Simulation summary

C3H5N9 [P-1], at 4.5 GPa by r2SCAN+D3(BJ)-ATM -> theoretical lowest direct bandgap 3.327 eV
TaNi6Sb [P4/mmm] by DFT-PBEsol -> ρ_calc 11.13 g/cm3, ⟨d_NN⟩ 2.549 Å, lattice constant a 3.652 Å, unit-cell parameter c 7.324 Å, mean bond length between the Ni site and its 12 nearest neighbours 2.585 Å
ordered TiTa0.5Nb2.5 [P4_2/mmc] by N12 -> average volume per atom 17 Å3/atom
Zr2Mo2CN3 [Imm2] by DFT-PBEsol -> near-Fermi-level density of states (DOS, window half-width ≈ 0.2 eV) 0.432 states/eV per atom
CH6F6N3Bi [R-3m] by HSE06+D3 -> average volume per atom 11 Å3/atom
CaMgZr2O6 [Pmn2_1] by DFT-HSE06 -> theoretical band gap 5.7 eV
MnTiF6 [P-1], -3% biaxial strain in the (010) plane by DFT-HSE06 -> total magnetic moment per atom 0.0 μB/atom
orthorhombic barium titanium oxide, +1.5% shear strain between [010] and [100] by DFT-r2SCAN -> theoretical band gap 2.7 eV; vs experiment: unstrained BaTiO3 (P4mm): band gap 3.1 eV (bulk)
calcium thioaluminate [I422], -1.6% uniaxial strain along [100] by HSEsol (remark: doubtful) -> m_h* (harmonic average over directions) 1.003 m₀
scandium digermanide [Cmcm], +3.38% shear strain between [100] and [001] by DFT (LDA) -> theoretical band gap 0.0 eV; vs experiment: unstrained ScGe2 (Cmcm): band gap 0 eV (a metal, no gap)
Ti2TaVN2 [P4mm], -1.5% biaxial strain in the (100) plane by DFT-PBEsol -> reflectance at 589 nm 55.28 %, refractive index at a wavelength of 589 nm 2.824, refractive index at a wavelength of 193 nm 1.601
TlCaF3 [Pm-3m] by DFT-HSE06 -> theoretical lowest direct bandgap 5.816 eV, median photon energy hν for optical transitions 9.566 eV